crystal	space group	system	theory	result	experiment
NiVO4	P2/c	-2.25% uniaxial strain along [010]	mBEEF	computed bandgap energy 0.0 eV	-
LaMnNP	P4/nmm	-	GGA-PBEsol	atomic volume 14 Å³ per atom	-
B7N2P5	I-4m2	-	r²SCAN	onset of the high-absorption region (α ≥ 10/μm) 3.908 eV; optical reflectivity at a wavelength of 589 nm 25.16 %; refractive index at 589 nm 3.010; refractive index at 193 nm 4.355; imaginary refractive index (193 nm) 1.975	-
MnCu2Ga	Fm-3m	started as I4/mmm	r²SCAN	computed bandgap energy 0.0 eV	-
Cs2HfBr5I	I4mm	+2% biaxial strain in the (110) plane	sX-LDA	computed direct band gap 3.344 eV	-
Ba2ZrPdO6	Fm-3m	-	MACE-MPA-0 (machine-learned potential)	shear modulus (VRH average) 67.92 GPa; Hill Young's modulus EH 174.4 GPa; elastic stiffness c11 239.3 GPa; elastic stiffness c12 81.95 GPa; elastic stiffness c44 61.57 GPa; Poisson's ratio (Voigt–Reuss–Hill average) 0.284	-
C4HAs5	P2_1/c	-	r²SCAN+D3(BJ)	ρ_calc 4.344 g/cm3; ⟨dNN⟩ 1.652 Å; cell length a 7.005 Å; unit cell dimension b 10.10 Å; lattice constant c 9.162 Å; β (conventional cell) 92.39 deg	-
GeSi8C	R3m	on the lattice of SnSi8C	HSE06	density of states within about 0.2 eV of the Fermi energy 0.023 states/eV per atom	-
rhombohedral Lu6MoO12	-	-	PET-OMat-S+D3(BJ) (machine-learned potential)	atomic volume 13 Å³ per atom	-
InGa4P3Bi2	R3m	-	MACE-MPA-0 (machine-learned potential)	E_form -0.1 eV per atom	-
AuSbAs	P2_13	on the lattice of AuBiAs	GGA-PBEsol	density of states within about 0.4 eV of the Fermi energy 0.418 states/eV per atom; shear modulus (VRH average) 25.88 GPa; Hill Young's modulus EH 69.33 GPa; elastic stiffness c11 117.8 GPa; elastic stiffness c12 49.29 GPa; elastic stiffness c44 21.42 GPa	-
UAsTe	P4/nmm	-	r²SCAN	atomic volume 26 Å³ per atom	volume 25.36 Å³/atom (diffraction)